DFT results

We ran HSE06 hybrid DFT on CdMg₂S₂Se (R3m) (at 2 gigapascals) and found that its lowest optical phonon at the zone centre (negative if imaginary) is 44.51 cm⁻¹.
We ran MS1 on MgTiRhGa (F4̄3m) and found that its mean electron mass is 1.57 m_e.
We ran DFT-LDA on Ba2AuP (Fm-3m) and found that its volume is 28.4 Å³/atom.
We ran HSE06+D3(BJ) on ZnBiI (Cmcm) (+0.8% [001] uniaxial strain) and found that its computed band gap is 0.48 eV.
We ran HSE06 hybrid DFT on LaOsSi₃ (I4mm) and found that its density of states within about 0.2 eV of the Fermi level is 0.298 states/eV per atom.
When MgAl₃ (I4/mmm) (constrained to the VAl₃ lattice) is calculated with r2SCAN meta-GGA (remark: without LO-TO splitting), the top optical phonon is 419 cm-1.
When Sn₃Se₄Te₂ (P3̄m1) is calculated with HSE06+D3(BJ), the volume is 26.3 Å³/atom.
When CaO4Br2 (Ccce) (on the lattice of SrO4Br2) is calculated with HSE06+D3, the computed band gap is 3.67 eV.
We ran PBEsol+DMFT on Ni4Bi3PTe4 (P3m1) and found that its largest lasting moment of a d shell in the paramagnet is 0.045 μB, its largest instantaneous moment of a d shell is 0.981 μB and its mass enhancement of the quasiparticles is 1.092.
When In₄SiO₈ (C2/m) is calculated with DFT (PBEsol), the elastic Debye temperature is 371.2 K.
When As₄S₃O (P1) ((001) plane strained biaxially by -3%) is calculated with r2SCAN+D3(BJ), the lattice constant a is 5.336 Å, the lattice constant b is 5.354 Å, the lattice constant c is 6.718 Å, the density is 3.981 g/cm³, the mean distance to the nearest neighbour is 2.091 Å and the shortest distance from S to its first shell of neighbours is 2.227 Å.
When MgGeN2 (I-42d) is calculated with DFT (PBEsol), the hole mass (harmonic mean over directions) is 0.535 m_e, the shear modulus (Hill average) is 78.79 GPa, the Young's modulus (Hill average) is 202.2 GPa, the elastic constant C11 is 244.0 GPa and the elastic constant C12 is 100.2 GPa.
We ran r2SCAN meta-GGA on spinel ZnGa₂O₄ (-1.5% [110] uniaxial strain) and found that its volume is 10.3 Å³/atom.
We ran r2SCAN meta-GGA on ordered MgS₀.₆Se₀.₄ (Cm) and found that its volume is 24.1 Å³/atom.
We ran r2SCAN meta-GGA on Pb₃Si₄Ge₇ (R3m) and found that its energy of formation is 0.21 eV/atom.
We ran AM05 on ordered Mg₀.₅Cd₀.₂₅Zn₀.₂₅Se₀.₂₅S₀.₇₅ (Pm) and found that its volume is 23.3 Å³/atom.
We ran MACE-MPA-0 (machine-learned potential) on CaMgLa2 (Fm-3m) and found that its lowest optical phonon at the zone centre (negative if imaginary) is 91.61 cm⁻¹.
When BeO (F-43m) (+2% biaxial strain in the (110) plane) is calculated with DFT (PBEsol), the volume is 7.0 Å³/atom. As measured, unstrained BeO (P63mc) has a volume of 6.90 Å³/atom (diffraction).
We ran r2SCAN meta-GGA on Y2ScInN4 (Pmm2) (-3.6% uniaxial strain along [001]) and found that its volume is 13.1 Å³/atom.
We ran DFT-LDA on ordered Cd₀.₆Zn₀.₄Te (Imm2) and found that its volume is 30.9 Å³/atom.
We ran r2SCAN meta-GGA on ZnInAsSe (R3m) and found that its hole mass (harmonic mean over directions) is 0.133 m_e.
We ran DFT (PBEsol) on YTaN2O (Ima2) and found that its transverse speed of sound in a polycrystal is 3.535 km/s and its elastic Debye temperature is 510.2 K.
We ran HSE06 hybrid DFT on BeGaAlSe₄ (I4̄) ((001) plane strained biaxially by -1.6%) and found that its lattice constant a is 5.345 Å, its lattice constant c is 10.83 Å, its density is 4.525 g/cm³, its mean distance to the nearest neighbour is 2.289 Å, its shortest distance from Al to its first shell of neighbours is 2.393 Å and its longest distance from Al to its first shell of neighbours is 2.393 Å.
When MgCdSSe (P3m1) (at 4 GPa) is calculated with DFT (PBEsol) (remark: without LO-TO splitting), the top optical phonon is 355 cm-1.